DFT results

At the DFT-PBE level, C3 N3 Nb5 Ta1 (P-62m, no. 189) (2:2 superlattice) (remark: doubtful: it includes the strain energy of another functional's geometry) shows a formation energy of -0.9 eV/atom.

According to DFT-PBEsol, Cd2Hg2SeSTe2 (Pmm2) (2 + 2 superlattice) has a formation energy of -0.3 eV/atom.

According to rev-vdW-DF2, Ca1 F4 I4 Pb1 Sn2 (P4mm, no. 99) (1:1 superlattice) has a formation energy of -2.0 eV/atom.

According to SevenNet-0 (machine-learned potential), Al1 Co2 Fe1 (P4/mmm, no. 123) has a formation energy of -0.3 eV/atom. Measurements on Al1 Co2 Fe1 (alloy, Pm-3m) find a formation enthalpy of -90 kJ/mol (298 K, high-temperature direct synthesis calorimetry).

At the MACE-MPA-0 (machine-learned potential) level, Cd1 Hg2 Se6 Zn3 (Cm, no. 8) shows a formation energy of -0.5 eV/atom.

According to MACE-MPA-0 (machine-learned potential), Mg2 O2 S1 Se1 (R3m, no. 160) (2:2 superlattice) has a formation energy of -1.3 eV/atom.

At the MS2 level, Ge1 Ru2 Zn1 (P4/mmm, no. 123) (remark: doubtful: it includes the strain energy of another functional's geometry) shows a formation energy of -0.2 eV/atom.

At the DFT (r2SCAN) level, Co1 Cu2 Ni1 (P3m1, no. 156) (remark: doubtful: it includes the strain energy of another functional's geometry) shows a formation energy of 0.1 eV/atom.

According to MACE-MPA-0 (machine-learned potential), L10 NiPd (P4/mmm) (1 + 1 superlattice) has a formation energy of 0.0 eV/atom.

According to r2SCAN+rVV10, PdPtTe2 (P21/m) (remark: doubtful: it includes the strain energy of another functional's geometry) has a formation energy of -0.3 eV/atom.

At the DFT-PBEsol level, Co2 Fe3 Mn1 Pt2 (Amm2, no. 38) shows a formation energy of 0.0 eV/atom.

According to MACE-MPA-0 (machine-learned potential), Al4 Ba1 Ca1 Pb2 Si2 (P3m1, no. 156) (2:2 superlattice) has a formation energy of -0.2 eV/atom.